Calculated properties

compound	symmetry	case	measured	functional	remark	result
MgCd4S3Te2	R3m	-	-	DFT-LDA	doubtful: the gap is so narrow that the bands may be crossed or inverted	calculated Eg^dir 0.115 eV
AuRhSe2	P63/mmc	+4.5% shear strain between [0001] and [11-20]	-	HSE	-	calculated Eg^dir 1.651 eV; E_strained − E_unstrained 2.109 meV per atom; stress in shear 0.683 GPa
CdMgO2	I-42d	-	-	r²SCAN	-	calculated Eg^dir 1.667 eV
HfSnS4	P-4m2	-	-	HSE	-	calculated Eg^dir 2.024 eV
rh-In2O3	-	+2.25% shear strain between [1-100] and [11-20]	unstrained In2O3 (cubic bixbyite, Ia-3): band gap = 2.9 eV	DFT-LDA	-	calculated Eg^dir 1.125 eV
Ca3LuNP2	Immm	-	-	GGA-PBEsol	-	calculated Eg^dir 0.581 eV
CS2	Pnma	-	-	DD-r2SCANH	-	calculated Eg^dir 5.980 eV
Ti3Pt4Bi4	I-42m	+2% biaxial strain in the (100) plane	-	GW (G₀W₀@HSE06)	-	calculated Eg^dir 1.275 eV
Pd2PtCd2O8	C2/m	on the lattice of Pd2PtZn2O8	-	HSE12	-	calculated Eg^dir 3.376 eV; median energy of optical transitions 6.765 eV
Rb2LiAlH6	Fm-3m	-	-	HSE	-	calculated Eg^dir 3.790 eV; direction-averaged hole mass mh (harmonic mean) 0.654 mₑ; median energy of optical transitions 7.979 eV
C8H6Te2	P21/c	at 2 GPa	-	HSE06+D3	-	calculated Eg^dir 2.360 eV; direction-averaged hole mass mh (harmonic mean) 0.769 mₑ
Cd2Be4Se3Te3	P3m1	-	-	CAM-B3LYP	-	calculated Eg^dir 3.937 eV
Na2SeS	P63mc	-1.6% biaxial strain in the (10-10) plane	-	GW (G₀W₀@r2SCAN)	-	calculated Eg^dir 2.750 eV
InPS	C2/m	-	-	HSE06+D3(BJ)	-	calculated Eg^dir 1.859 eV; direction-averaged hole mass mh (harmonic mean) 0.934 mₑ
KInBr3	R3	on the lattice of KInCl3	-	r2SCAN0	-	calculated Eg^dir 3.021 eV
Ba4YSbS8	Cmmm	-	-	HSE	-	calculated Eg^dir 1.287 eV